At the r2SCAN level, Sn2Co in No. 12 shows a volume of 21.5 Å³/atom. Experiment gives Sn2Co (I4/mcm) a volume of 18.42 Å³/atom (diffraction).
According to HSE06, Sr7Ag8SnAs8O32 in No. 1 has a volume of 15.2 Å³/atom.
At the r2SCAN level, a (31-1)-oriented MoSc3N4 surface in No. 12 shows an ionization potential of 2.77 eV.
At the derived from HSE06, and from the study of doping limits (r²SCAN+rVV10, against HSE06's band edges) level, Cd4Te3Se in No. 25 shows a span between the two doping limits of 2.07 eV.
At the r2SCAN level, AgCu4Sr in No. 65 shows a density of 7.41 g/cm³, an energy above competing phases of 33 meV/atom, a cohesive energy of 3.44 eV/atom and a states at Fermi level of 0.41 per eV per atom.
According to r2SCAN, interstitial O in AlTa3C in No. 63 has a binding energy of one added O atom of 2.74 eV, a volume that one added O atom takes up of 7.3 Å³ and a change of the cell's net moment with one O atom added of 0.00 μB.
At the r2SCAN level, Ni2PbF6 in No. 162 (face: (1 0 1)) shows a surface energy of the lowest termination of (101) of 0.49 J/m².
According to r2SCAN, the (111) surface of ZrTi2Co3 in P4/mmm has a work function of 3.64 eV.
According to r²SCAN+U+rVV10, the (110) surface of CaFe2O4 in Cmcm has a surface energy of 1.26 J/m2.
At the r2SCAN level, Co6TmSi4 in No. 187 (remark: 4f levels left out) shows a theoretical band gap of 0.00 eV.
According to r²SCAN+rVV10, Ta2TeS3 in No. 44 has a density of 7.49 g/cm³, an energy above competing phases of 66 meV/atom, a cohesive energy of 5.73 eV/atom and a states at Fermi level of 0.62 per eV per atom.
At the r2SCAN level, a neutral vacant O site in RuRaO3 in No. 221 (O-rich) shows a formation energy of 3.35 eV.